{"formula": "InSb3S2Te4", "sg": "P1", "case": "neutral Sb vacancy (site 2 of 3), 30-atom cell, from the pure elements", "xc": "rVV10", "energy of formation [eV]": 1.54}
{"formula": "lanthanum dititanate", "case": "(110)-oriented slab, approximately 12 Å thick, indexed in the ordered unit cell, with Se on the outermost O sites", "xc": "r2SCAN", "ionization potential [eV]": 6.47}
{"formula": "YFe4As2", "sg": "P4_2/mnm", "case": "(100) surface, 3.6 Å slab", "xc": "HSE06", "density of states within about 0.2 eV of the Fermi energy [states/eV per atom]": 0.245, "spin polarization ratio near the Fermi energy [%]": 29.75, "maximum local spin moment [Bohr magnetons]": 3.027}
{"formula": "L12 TiAl3", "sg": "Pm-3m", "xc": "rev-vdW-DF2", "remark": "doubtful: it includes the strain energy of another functional's geometry", "formation energy per atom [eV per atom]": -0.38, "observed": "TiAl3 (DO22, I4/mmm): formation enthalpy = -146.4 kJ/mol, or -0.3793 eV/atom (298 K)"}
{"formula": "CaInN", "sg": "P4/nmm", "case": "neutral Va_{N} defect, pure-element reservoirs, 24-atom supercell", "xc": "r2SCAN+D3(BJ)", "energy of formation [eV]": 0.66}
{"formula": "WMo4Se10", "sg": "Cm", "case": "nanosheet, 2-layer slab", "xc": "LDA", "remark": "doubtful", "ionization potential [eV]": 5.37}
{"formula": "Ti10SiGe", "sg": "C2/m", "xc": "PBEsol", "formation energy per atom [eV per atom]": -0.30}
{"formula": "Ti3Mn5", "sg": "Im-3m", "xc": "PBEsol", "calculated bandgap [eV]": 0.00}
{"formula": "Mg2Ga3AlO8", "sg": "C2/m", "case": "neutral O vacancy (next to 2 Ga and 2 Mg), 28-atom cell", "xc": "HSE06", "calculated largest energy gap near the Fermi level [eV]": 2.685, "calculated highest occupied to lowest unoccupied eigenvalue gap [eV]": 2.685}
{"formula": "MoSi2-type Ti2Pd", "sg": "I4/mmm", "xc": "optB86b-vdW", "density of states within about 0.4 eV of the Fermi energy [states/eV per atom]": 0.797}
{"formula": "Ag2TeCl6", "sg": "R-3", "case": "nanosheet, 2-layer slab", "xc": "MGGAC", "electron affinity (EA) [eV]": 4.40}
{"formula": "W2Cr2CN3", "sg": "P-6m2", "xc": "PBEsol+DMFT", "largest local d moment surviving at long times in the paramagnet [Bohr magnetons]": 0.303, "maximum equal-time d-shell moment [Bohr magnetons]": 1.931}
{"formula": "ZrSnS4", "sg": "C2/c", "case": "nanosheet, 2-layer slab", "xc": "rev-vdW-DF2", "energy of cleavage [J/m^2]": 0.30}
{"formula": "8H-silicon carbide", "case": "Cl_{C} defect (site 3 of 4), doped with 12.5% chlorine", "xc": "HSE06", "calculated highest occupied to lowest unoccupied eigenvalue gap [eV]": 0.000}
{"formula": "BaAu2GaGe", "sg": "P4/nmm", "case": "(100) surface, 6.9 Å slab", "xc": "r2SCAN", "electron work function [eV]": 3.45}
{"formula": "β-sodium gallate", "xc": "r2SCAN+rVV10", "formation energy per atom [eV per atom]": -2.09}
{"formula": "Ti4NiAgAl6", "sg": "Imm2", "case": "neutral Va_{Al} defect (site 3 of 6), simulation box of 24 atoms", "xc": "LDA", "density of states within about 0.4 eV of the Fermi energy [states/eV per atom]": 0.815}
{"formula": "YPt5Al2", "sg": "I4/mmm", "case": "(100) surface, 4.1 Å slab", "xc": "r2SCAN", "γ_surf [J/m^2]": 1.73}
{"formula": "Y2CS", "sg": "P6_3/mmc", "xc": "HSE06", "unit-cell edge length a [Å]": 3.700, "c-axis lattice parameter [Å]": 12.87, "mass density [g cm⁻³]": 4.829, "average nearest-neighbor distance [Å]": 2.601, "shortest interatomic distance d_min [Å]": 2.518}
{"formula": "Sr2NiCu3Si2", "sg": "P3m1", "case": "(11-20) surface, 10.2 Å slab", "xc": "r2SCAN", "electron work function [eV]": 3.37}
{"formula": "CaPd2InGa", "sg": "P4/nmm", "case": "(100) surface, 6.5 Å film", "xc": "MS-B86bl", "density of states within about 0.2 eV of the Fermi energy [states/eV per atom]": 0.398}
{"formula": "YPtZnAl2", "sg": "I4mm", "xc": "HSE06", "calculated bandgap [eV]": 0.00}
{"formula": "MnFe3Ni8", "sg": "F222", "case": "neutral Va_{Fe} defect (next to 2 Mn and 10 Ni), simulation box of 36 atoms", "xc": "r2SCAN", "density of states within about 0.4 eV of the Fermi energy [states/eV per atom]": 0.706, "spin polarization ratio near the Fermi energy [%]": -57.30, "total spin magnetic moment of the cell [Bohr magnetons]": 50.29, "maximum local spin moment [Bohr magnetons]": 3.595}
{"formula": "chalcopyrite magnesium silicon arsenide", "xc": "DD-r2SCANH", "calculated largest energy gap near the Fermi level [eV]": 2.074, "calculated highest occupied to lowest unoccupied eigenvalue gap [eV]": 2.074, "observed": "band gap = 1.83 eV"}